La2Sc2Sb2P (I4/mmm) by PET-OMat-S (machine-learned potential) => formation energy per atom -1.11 eV per atom
ScO2 (C2/m), (010) surface, 10.1 Å film by HSE06 => valence band maximum below the vacuum level 5.58 eV
KCrS2 (P-3m1), (11-20) surface, 7.2 Å film by r2SCAN => maximum site-projected spin moment 3.144 μ_B
SrNiCu2Ga4 (R-3m, rhombohedral) by r2SCAN => N(E) within ~0.4 eV of E_F 0.339 states/eV per atom
HgZnS2 (R3m, rhombohedral), neutral vacancy on the S sublattice (V_S) (next to 1 Hg and 3 Zn), 28-atom cell by HSE06 => calculated maximum bandgap in the neighbourhood of the Fermi energy 1.857 eV, calculated ε(lowest unoccupied) − ε(highest occupied) 1.857 eV
MnFe4 (R-3m, rhombohedral), (0001) slab, 12.1 Å film by optPBE-vdW => net magnetization 1.89 μB per atom
Ti2RuNiSb2 (I-42d), (110) surface, 10.6 Å film by HISS => valence band maximum below the vacuum level 4.62 eV
Co3RuAg6Cu6 (Pm, monoclinic) by PBEsol => N(E) within ~0.4 eV of E_F 0.699 states/eV per atom, spin polarisation near the Fermi level -45.81 %, maximum site-projected spin moment 1.751 μ_B, Co2Ag3Cu3–Ru2Ag3Cu3 mixing energy (R-3m endmembers as reference) 1.724 meV per atom
Ca2Ag (Pnma, orthorhombic), (110) slab, 3.5 Å film by HSE06 (remark: doubtful: it includes the strain energy of another functional's geometry) => E_surf 0.54 J m⁻²
PdZn3 (I4/mmm), neutral Pd vacancy, 36-atom cell, Zn-rich by PBEsol => formation energy E_f 0.67 eV
Fe6GeSi (P4/mmm, tetragonal), substitutional Ru impurity at the Fe site (Ru_Fe) (next to 8 Fe and 4 Ge), 1 in 24 by optB88-vdW => N(E) within ~0.4 eV of E_F 0.952 states/eV per atom, spin polarisation near the Fermi level -46.97 %, cell spin magnetic moment 48.35 μ_B, maximum site-projected spin moment 2.133 μ_B
InAl7P5As3 (Cm, monoclinic), neutral vacancy on the Al sublattice (V_Al) (site 7 of 7), 32-atom cell, from the pure elements by optPBE-vdW (remark: doubtful: it includes the strain energy of another functional's geometry) => formation energy E_f 3.92 eV
CaMgGa2Al, (100) film, about 11 Å thick, with In for the outermost Al by HSE06 => work function φ 4.03 eV
TiCrP (P-62m, hexagonal) by HSE06 => calculated energy band gap 0.00 eV
L12 MnNi3 (Pm-3m, cubic), substitutional Ir impurity at the Ni site (Ir_Ni), 1 in 24 by PET-OMat-S (machine-learned potential) => ΔE_sub -0.02 eV
BaLaSi2 (P21/m, monoclinic), substitutional Sr impurity at the Ba site (Sr_Ba), 1 in 8 by PBEsol => N(E) within ~0.4 eV of E_F 0.662 states/eV per atom
Ta2CoSi2 (Immm, orthorhombic) by r2SCAN => volume 13.8 Å^3/atom
tantalum(IV) oxide (TaO2) (P21/c, monoclinic) by HSE06 => calculated energy band gap 0.93 eV [experimental value: TaO2 (P42/mnm): band gap = 0.3 eV (film, spectroscopic ellipsometry)]
CaRuPtSi2 (I-4m2), neutral Ca interstitial, 25-atom cell by r2SCAN => N(E) within ~0.4 eV of E_F 0.313 states/eV per atom
ScSbO4 (P21/c, monoclinic) by revPBE0 => calculated maximum bandgap in the neighbourhood of the Fermi energy 5.002 eV, calculated ε(lowest unoccupied) − ε(highest occupied) 5.002 eV
Ca2LaCu (P4mm, tetragonal), (110) slab, 7.6 Å film by HSE06 => calculated energy band gap 0.00 eV
MgNb2S4 (Pnnm, orthorhombic), (001) slab, 8.4 Å film by r2SCAN+rVV10 (remark: doubtful: the gap is so narrow that the bands may be crossed or inverted) => calculated minimum direct band gap 0.138 eV
Bi3Se4 (R-3m), Ca substituting for Bi (site 2 of 2), 1 in 12 by BEEF-vdW => N(E) within ~0.4 eV of E_F 0.311 states/eV per atom
wurtz-stannite AgCd2GaSe4 (Pmn21, orthorhombic) by PET-OMAD-S+D3(BJ) (machine-learned potential) => volume 25.3 Å^3/atom
Mn6Co5Pt (Immm, orthorhombic) by r2SCAN => N(E) within ~0.4 eV of E_F 0.728 states/eV per atom, spin polarisation near the Fermi level 61.79 %, maximum site-projected spin moment 3.280 μ_B
Co2PtPdSi2 (P4mm) by PBEsol => bulk modulus 230 GPa
Mn6Fe3Co2Ni (Cm) by PBEsol => average distance from Ni to its 12 nearest neighbors 2.434 angstrom, average distance from Co to its 12 nearest neighbors 2.421 angstrom
KZnP, (11-20) film, about 10 Å thick (on the ordered crystal's own axes) by HISS => calculated minimum direct band gap 2.028 eV
Sr3Gd4O9 (R3) by optPBE-vdW => maximum site-projected spin moment 6.772 μ_B
Rh2NiZn4 (I4/mmm, tetragonal), substitutional Au impurity at the Zn site (Au_Zn), 1 in 16 by HSE06 (remark: doubtful: it includes the strain energy of another functional's geometry) => ΔE_sub 1.32 eV
trititanium aluminide (Ti3Al) (P63/mmc, hexagonal), (10-11) slab, 10.1 Å film by r2SCAN => E_surf 2.26 J m⁻²
Li3SrNb4O12 (Im-3, cubic), substitutional P impurity at the O site (P_O), 1 in 24 by vdW-DF-cx (remark: doubtful: it includes the strain energy of another functional's geometry) => ΔE_sub 6.75 eV